Computed values

DD-RSH-CAM with spin-orbit coupling gives monoclinic RbBiO2 [C2/c, #15] a calculated energy gap of 3.98 eV.
DFT-PBEsol predicts that hexagonal BiInS2 [P6_3/mcm, #193] has a calculated energy gap of 0.00 eV.
DFT-HSE06 gives orthorhombic AlNOF4 [Pbcm, #57] a calculated energy gap of 4.82 eV.
DD-RSH-CAM predicts that 2H-silicon carbide [P6_3mc, #186] has a calculated energy gap of 3.43 eV. Measurements on SiC (P63mc) find a band gap of 3.2 eV (2H).
r2SCAN+rVV10 predicts that triclinic RbKB24N24(N3)2 [P1, #1] has a calculated energy gap of 3.95 eV.
DFT-r2SCAN predicts that Cu2GaAlO4 [C2/m] has a calculated energy gap of 1.77 eV. When CuAl0.5Ga0.5O2 (alloy, R-3m) is measured, the band gap is 2.84 eV (optical absorption).
r2SCAN+U predicts that tetragonal Cu2TiO4 [I4_1/a, #88] has a calculated energy gap of 0.94 eV.
DFT-HSE06 gives hexagonal ScNb3O6 [P6_322, #182] a calculated energy gap of 2.05 eV.
DFT-HSE06 gives trigonal lithium hexafluorostannate (Li2SnF6) [P-31m, #162] a calculated energy gap of 7.83 eV.
DFT-r2SCAN gives orthorhombic BaAl2(CN2)4 [P2_12_12, #18] a calculated energy gap of 3.03 eV.
DFT-r2SCAN gives orthorhombic ZnGaGeN3 [C222, #21] a calculated energy gap of 1.77 eV. Measurements on ZnGaGeN3 (alloy, P63mc) find a band gap of 3.03 eV (diffuse reflectance).
DFT-HSE06 predicts that orthorhombic Sr2Si5N8 [Pmn2_1, #31] has a calculated energy gap of 4.46 eV. As measured, it has an optical gap of 4.68 eV (at an unstated temperature, by diffuse reflection, on a powder).
DFT-HSE06 gives cubic Cs2Si2O3Se2 [P-43m, #215] a calculated energy gap of 4.32 eV.
DFT-r2SCAN predicts that orthorhombic NaInSb3As [Pnma, #62] has a calculated energy gap of 0.53 eV.
DFT-HSE06 predicts that triclinic Rb6PdGe2S8 [P-1, #2] has a calculated energy gap of 3.00 eV.
DFT-r2SCAN gives rhombohedral NaBa2InTe3 [R3m, #160] a calculated energy gap of 1.67 eV.